Task: estimate the PBE+D3(BJ) result for monoclinic InGaN2 in No. 8 (+3.6% [100]/[010] shear strain).
Answer: CBM effective mass 0.06 m_e

Experimentally, InS (Pnnm) has a volume of 23.29 Å³/atom (diffraction).
Q: What does PET-MAD-S 1.6+D3(BJ) (machine-learned potential) give for InS in P-6m2?
A: The average volume per atom is 26.2 Å³ per atom.

Task: estimate the LDA result for Zn3S2Te in I-4m2 (-4.5% biaxial strain in the (001) plane).
Answer: lowest zone-center optical phonon frequency (negative if imaginary) 49.56 1/cm

Task: estimate the PET-OMat-S (machine-learned potential) result for orthorhombic VCuNi in No. 44 (remark: without LO-TO splitting).
Answer: highest phonon wavenumber at q = 0 (without LO–TO splitting) 273 1/cm

Q: What does rSCAN give for tetragonal In2PAs in No. 115?
A: The average volume per atom is 27.1 Å³ per atom.

Q: What does AM05 give for tetragonal CaIn2Te4 in No. 82?
A: The bulk modulus is 21 GPa.

Task: estimate the HSE06@PBE result for a sheet of Sb2Se2Te (+3% biaxial strain in its plane).
Answer: valence band maximum below the vacuum level 5.91 eV

Task: estimate the PBEsol result for InGaAl2O6 in R3 (+1.5% uniaxial strain along [11-20]).
Answer: mean ε_trans -0.418 %

Q: What does LDA give for monoclinic AuScCl4 in No. 12?
A: The m_h* (harmonic average over directions) is 1.685 m_e.

Task: estimate the PBE result for In4P2AsSb in R3m (-0.8% biaxial strain in the (0001) plane).
Answer: out-of-plane strain normal to (0001) 0.455 %

In the lab, SiC (P63mc) shows a volume of 10.36 Å³/atom (6-layer polytype, diffraction).
Q: What does PET-OMat-S (machine-learned potential) give for 6H-SiC in No. 186 (P63mc starting geometry (form 2))?
A: The average volume per atom is 10.5 Å³ per atom.

When CdAl2Se4 (tetragonal, chalcopyrite type, I-4) is measured, the bulk modulus is 52.1 GPa (Birch-Murnaghan fit).
Task: estimate the PET-OMAD-S (machine-learned potential) result for CdAl2Se4 in Fd-3m.
Answer: bulk modulus 68 GPa

Q: What does PBE give for trigonal Cu2InScO4 in No. 164 ((11-20)-plane biaxial strain: +0.75%)?
A: The strain-induced change in total energy is 1.177 meV/atom and the average in-plane stress (σ_xx + σ_yy)/2 (tensile > 0) is 2.046 GPa.

Q: What does PBE give for tetragonal PbCaHf2O6 in No. 123 (at 3 GPa) (remark: doubtful)?
A: The m_h* (harmonic average over directions) is 1.469 m_e.

Q: What does HSE06 give for a free-standing 2D crystal of BiInSe3 (ε_biax = +3% in plane) (remark: doubtful)?
A: The CBM depth below vacuum is 4.77 eV.

Task: estimate the MACE-MPA-0 (machine-learned potential) result for monoclinic Fe3P2O10 in No. 12 (under uniaxial strain of -1% in the [100] direction).
Answer: strain-induced change in total energy 0.493 meV/atom and uniaxial stress σ (positive in tension) -1.330 GPa

Q: What does PBEsol give for tetragonal Hf2Ti2MoN5 in No. 107?
A: The formation enthalpy is -1.63 eV per atom.

Task: estimate the r²SCAN result for huntite-type LaFe3B4O12 ((0001)-plane biaxial strain: +1.5%) (remark: not the ground state).
Answer: magnetic moment 0.75 μ_B/atom

In experiments on Mo2S3Se (alloy, P63/mmc), the optical gap is 1.79 eV (1 layer, photoluminescence).
Task: estimate the PBE result for trigonal Mo2S3Se in No. 156.
Answer: calculated band gap 0.68 eV

Task: estimate the r2SCAN+D3(BJ) result for Pt5SSe6Te3 in P3m1 (+0.5% biaxial strain in the (0001) plane).
Answer: average volume per atom 21.7 Å³ per atom

Task: estimate the GFN1-xTB (tight binding) result for trigonal SnSi4C5 in No. 156 ((0001)-plane biaxial strain: -0.8%).
Answer: calculated band gap 1.98 eV

Q: What does PET-OMat-S (machine-learned potential) give for schafarzikite-type CoSb2O4?
A: The average volume per atom is 16.0 Å³ per atom.

Task: estimate the PBEsol result for CuAlC2O6 in R-3.
Answer: unit-cell edge length a 4.574 Å, unit cell dimension c 14.90 Å, calculated density 3.886 g/cm3 and nearest-neighbor distance averaged over all atoms 1.447 Å

Q: What does PET-OMAD-S+D3(BJ) (machine-learned potential) give for Zn3Se2Te in P63mc (remark: without LO-TO splitting)?
A: The highest phonon wavenumber at q = 0 (without LO–TO splitting) is 245 1/cm.